Measurements on TlInS2 (C2/c) find a band gap of 2.2 eV (indirect).
Q: What does DFT-HSE06 give for TlInS2 [R-3m]?
A: The calculated electronic band gap is 1.29 eV.

Task: estimate the DFT-r2SCAN result for Ca3MgBi2I2 [Cc].
Answer: shear modulus 14 GPa and elastic modulus (E) 36 GPa

Experiment gives Ag2ZnGeS4 (phase not stated) a band gap of 2.5 eV (powder).
Q: What does DD-r²SCANH with spin-orbit coupling give for Ag2ZnGeS4 [Pc, #7]?
A: The calculated electronic band gap is 2.61 eV.

Q: What does DFT-r2SCAN give for Ti2ON [I41/amd, #141]?
A: The crystal density is 5.42 g/cm3, the energy above the convex hull of competing phases is 103 meV/atom, the crystal binding energy relative to isolated atoms is 6.52 eV atom⁻¹ and the electronic density of states at the Fermi level N(EF) is 0.64 per eV per atom.

Q: What does DFT-r2SCAN give for a neutral Al vacancy in AlTi4N4 [P63/mmc]?
A: The change in net magnetic moment per vacancy is 0.00 Bohr magnetons.

Q: What does DFT-r2SCAN give for Ti4Au4N3 [R-3m, #166]?
A: The crystal density is 11.75 g/cm3, the energy above the convex hull of competing phases is 26 meV/atom, the crystal binding energy relative to isolated atoms is 5.43 eV atom⁻¹ and the electronic density of states at the Fermi level N(EF) is 0.43 per eV per atom.

Task: estimate the DFT (LDA) result for KRh6As4 [P-6m2, #187].
Answer: magnetic moment 0.00 Bohr magnetons per atom

Task: estimate the a search for surface states (r²SCAN) result for SiO(SO4) [P212121, #19].
Answer: calculated portion of the bandgap spanned by surface states 1.14 eV, calculated intrusion of filled surface bands into the bulk gap 1.14 eV and calculated intrusion of empty surface bands into the bulk gap 0.00 eV

Q: What does DFT-r2SCAN give for Hf3TiSi4O16 [P-4m2, #115]?
A: The hole self-trapping energy is 0.37 eV and the single-particle level of the hole polaron measured from the VBM is 1.33 eV.

Q: What does DFT-r2SCAN give for ordered Sc2Te0.5S2.5 [C2, #5]?
A: The ΔEf is -1.99 eV atom⁻¹.

Task: estimate the r²SCAN+rVV10 result for VF5 (vanadium pentafluoride) [P-4, #81].
Answer: stabilization energy due to electron self-trapping 1.38 eV, self-trapped electron level depth 2.80 eV and electron self-trapping energy at a metal or metalloid site 1.38 eV

Q: What does DFT-r2SCAN give for Rb2CaCdF6 [P4/nbm, #125]?
A: The cell volume per atom is 17.3 Å^3/atom.

Q: What does r²SCAN+rVV10 give for NaTbMgZr2B5 [P-3]?
A: The crystal density is 4.62 g/cm3, the energy above the convex hull of competing phases is 39 meV/atom and the electronic density of states at the Fermi level N(EF) is 0.25 per eV per atom.

Experimentally, Li2CdSiS4 (Pmn21) has a band gap of 3.76 eV.
Task: estimate the DFT-HSE06 result for wurtz-stannite Li2CdSiS4.
Answer: calculated smallest direct band-gap energy Eg,dir 3.96 eV

Task: estimate the r²SCAN+rVV10 result for Ir8As8Te3Se5 [P1, #1].
Answer: cell volume per atom 18.8 Å^3/atom

Task: estimate the DFT-r2SCAN result for NaMoO3 [Pnma, #62].
Answer: crystal density 4.90 g/cm3, crystal binding energy relative to isolated atoms 5.24 eV atom⁻¹ and electronic density of states at the Fermi level N(EF) 0.225 per eV per atom

Q: What does r²SCAN+rVV10 give for PdCu2Be6 [I4/mmm]?
A: The ΔEf is -0.16 eV atom⁻¹.

Q: What does a learned potential, on slabs that it relaxed and DFT didn't give for Nb4CuGe3 [I4/mcm, #140] (face: (0 0 1))?
A: The average surface energy of the equilibrium crystal shape from slabs relaxed with a machine-learned potential rather than DFT is 2.26 J m⁻², the percentage area of the dominant form in the equilibrium habit, from slabs optimised with a machine-learned interatomic potential and not DFT is 31 %, the Wulff shape flatness (MLIP-relaxed slabs, no DFT relaxation) is 1.05, the elongation of the Wulff polyhedron based on surface slabs relaxed by a machine-learned force field instead of DFT is 1, the sphericity of the equilibrium crystal shape from slabs relaxed with a machine-learning potential rather than DFT is 0.98 and the relative area of the {001} form in the equilibrium morphology (slabs optimised with a machine-learning force field, not by DFT) is 2 %.

Q: What does DFT-r2SCAN give for the (001) surface of BaScGe [I4/mmm]?
A: The ionization energy is 1.86 eV.

Task: estimate the DFT-r2SCAN result for PaPt2In [Amm2, #38].
Answer: magnetic moment 0.00 Bohr magnetons per atom

Q: What does r²SCAN+rVV10 give for the (11-20) surface of Al2S3 [R3m]?
A: The ionization energy is 6.69 eV.

Q: What does DFT-r2SCAN give for Na3Ru4O12 [R-3, #148]?
A: The ΔEf is -1.27 eV atom⁻¹.

Q: What does r²SCAN+rVV10 give for the (101) surface of BaSn2Bi [P4/mmm, #123] (remark: perhaps lowered by a distortion)?
A: The surface energy γ is 0.39 J m⁻².

Q: What does r²SCAN+rVV10 give for ordered Sn0.5Ge0.5F2 [P212121, #19]?
A: The magnetic moment is 0.00 Bohr magnetons per atom.